Ta2W5Mo5 in C2/m by r2SCAN meta-GGA => crystallographic density D$_{x}$ 15.16 g/cc, ΔE vs. competing phases 27 meV per atom, cohesive energy (E$_{coh}$) 7.07 eV/atom, Fermi-level density of states 0.42 per eV per atom
Ca2V3O8 in C2/m, (100) surface, on: cation by r2SCAN meta-GGA => E$_{ads}$(H$_{2}$O) on a metal or metalloid ion -1.18 eV, E$_{ads}$(NH$_{3}$) on a metal or metalloid ion -0.97 eV, E$_{ads}$(H$_{2}$O) − E$_{ads}$(NH$_{3}$) on a metal or metalloid ion -0.21 eV
zinc silicate-III in Pnma by r2SCAN meta-GGA => cell volume per atom 12.4 A^3/atom; vs measured: Zn2SiO4 (R-3): volume = 12.52 Å³/atom (diffraction)
LaZn$_{3}$As$_{3}$ in Pnma, (100) slab by r2SCAN meta-GGA (remark: on (100), next to As and Zn) => DFT-r2SCAN reaction barrier for H$_{2}$ dissociation from the adsorbed molecular precursor 1.00 eV, DFT-r2SCAN reaction barrier for H$_{2}$ dissociation starting from the free molecule and clean surface 0.901 eV, E$_{ads}$(dissociated H$_{2}$, adjacent fragments, r2SCAN) 0.49 eV, r²SCAN transition state energy for dissociative chemisorption of H$_{2}$ 0.90 eV
Pb31CoSe32 in P4/mmm by r²SCAN+rVV10 => crystallographic density D$_{x}$ 8.18 g/cc, ΔE vs. competing phases 23 meV per atom, cohesive energy (E$_{coh}$) 3.57 eV/atom, Fermi-level density of states 0.00 per eV per atom
Ba$_{8}$V$_{2}$ON$_{8}$ in P$\bar{1}$, (011) slab by r²SCAN+rVV10 => surface energy 0.67 J/m²
CsLuHgTe$_{3}$ in Cmcm by r²SCAN+rVV10 => E$_{f}$ -1.12 eV/atom
Gd2SiO5 in P21/c, (10-2) surface by r2SCAN meta-GGA => surface energy 0.94 J/m²
Ta$_{2}$Ge in I4/mcm by r2SCAN meta-GGA => crystallographic density D$_{x}$ 14.37 g/cc, ΔE vs. competing phases 59 meV per atom, cohesive energy (E$_{coh}$) 6.93 eV/atom, Fermi-level density of states 0.59 per eV per atom
Pt2As2N in P-3m1 by r2SCAN meta-GGA => crystallographic density D$_{x}$ 10.25 g/cc, cohesive energy (E$_{coh}$) 4.34 eV/atom, Fermi-level density of states 0.374 per eV per atom
Cu$_{2}$SiTeSe$_{2}$ in Imm2 by r2SCAN meta-GGA => cell volume per atom 22.5 A^3/atom
Hf2ZrN in Cmmm by r2SCAN meta-GGA => cell volume per atom 17.6 A^3/atom
V3O7 in I4/mmm by r2SCAN meta-GGA => elongation of the equilibrium morphology 2.37, Wulff shape flatness 1, area fraction of the dominant facet family in the Wulff shape 81 %, Wulff-shape surface energy Σγ_hkl A$_{hkl}$/ΣA_hkl 0.48 J/m², formation energy ΔE$_{f}$ for a 5 nm crystallite -2.473 eV/atom
BiInTe in P2$_{1}$/m by r2SCAN meta-GGA => crystallographic density D$_{x}$ 6.98 g/cc, ΔE vs. competing phases 12 meV per atom, cohesive energy (E$_{coh}$) 2.63 eV/atom
SrCu$_{2}$Sb$_{2}$ in P4/nmm by r2SCAN meta-GGA => minimum site-exchange energy of two unlike atoms 1.68 eV
Ti$_{10}$O$_{13}$ in C2/m, (010) slab by r2SCAN meta-GGA => r2SCAN-calculated hydrogen adsorption energy ΔE_H -0.228 eV
MnPtSb in F$\bar{4}$3m by r2SCAN meta-GGA => E$_{f}$ -0.61 eV/atom
V6O11 in P-1, (103) surface by r²SCAN+U+rVV10 => valence band maximum below the vacuum level 5.53 eV
Zn$_{16}$NbW$_{7}$O$_{32}$ in C2, (110) slab by r²SCAN+U => surface energy 0.45 J/m²
KAu$_{2}$Sn in Pnma by r2SCAN meta-GGA => crystallographic density D$_{x}$ 8.87 g/cc, ΔE vs. competing phases 26 meV per atom, cohesive energy (E$_{coh}$) 3.06 eV/atom, Fermi-level density of states 0.19 per eV per atom
W$_{4}$Mo$_{3}$ in I4/mmm by RPBE => H adsorption energy (RPBE) -0.67 eV, N adsorption energy (RPBE) -1.66 eV, hydrogen adsorption energy minus nitrogen adsorption energy calculated with the RPBE functional 0.99 eV
Rh$_{2}$InSi in P4/mmm by r²SCAN+rVV10 => magnetization M 0.00 Bohr magnetons per atom
Ba$_{3}$Ru$_{2}$O$_{7}$ in I4/mmm by r2SCAN meta-GGA => {001} Wulff area fraction 51 %
Sc$_{5}$S$_{7}$ in C2/m, $\mathrm{Li_{i}}$ by r2SCAN meta-GGA => E$_{b}$ of one added Li atom 0.43 eV, intercalation voltage for one added Li atom 0.43 V, effective volume of one added lithium atom 6.5 Å³, change in total cell magnetisation on addition of one lithium atom 0.00 μ_B